Calculated properties

## ScTaO4 (I-4m2)
AM05 results
calculated band-gap energy: 2.6 eV

## ordered Ge0.25Si0.75O2 (C2), -1% uniaxial strain along [010]
RPBE results
calculated band-gap energy: 4.5 eV

## MnCdTe2 (Cm), +0.75% uniaxial strain along [010]
DFT (PBEsol) results
calculated band-gap energy: 0.9 eV
observed: unstrained MnCdTe2 (alloy, F-43m): band gap = 2.2 eV (293 K, optical absorption edge)

## TiSrO3 (Amm2), on the lattice of BaTiO3
GW (G₀W₀@PBE) results
calculated band-gap energy: 4.2 eV
observed: unstrained TiSrO3 (perovskite, Pm-3m): band gap = 3.25 eV (ellipsometry)

## GaAlYLaO6 (R3), +1.5% biaxial strain in the (0001) plane
DFT (PBEsol) results
calculated band-gap energy: 4.1 eV

## rock-salt LaS (Fm-3m), at 0.5 GPa
rSCAN results
calculated band-gap energy: 0.0 eV
observed: LaS (Fm-3m) at ambient pressure: band gap = 0 eV (a metal, no gap)

## TiBaO3 (Pm), +0.5% biaxial strain in the (001) plane
GW (G₀W₀@PBE) results
calculated band-gap energy: 3.3 eV
observed: unstrained TiBaO3 (P4mm): band gap = 3.2 eV

## ZrHfPb2O6 (Fm-3m)
rSCAN results
calculated band-gap energy: 2.9 eV